Simulation summary

At the r2SCAN+D3(BJ) level, zirconium molybdate (P-3m1) shows a volume per atom of 15.7 Å³ per atom. In the lab, ZrMo2O8 (C2/c) shows a volume of 13.00 Å³/atom (diffraction).
According to DFT-PBEsol, Sr2CdGeN (P2_1/m) (-3% biaxial strain in the (001) plane) has a volume per atom of 23.4 Å³ per atom.
According to DFT (LDA), PdIn5 (P4/mmm) (+0.75% uniaxial strain along [110]) has a volume per atom of 24.0 Å³ per atom.
According to DFT-PBEsol, OsNi4 (Immm) has a volume per atom of 11.1 Å³ per atom.
According to DFT-HSE06, Cd4AsSe2I (C2) has a volume per atom of 31.4 Å³ per atom.
According to DFT-PBEsol, Ta3Mo4 (I4/mmm) has a volume per atom of 16.2 Å³ per atom.
According to EAM (force field), Co3PdNi4 (C2/m) (at 5 GPa) has a volume per atom of 11.3 Å³ per atom.
At the SevenNet-0 (machine-learned potential) level, magnesium orthosilicate (Cmc2_1) shows a volume per atom of 9.0 Å³ per atom. When Mg2SiO4 (Pnma) is measured, the volume is 10.34 Å³/atom (diffraction).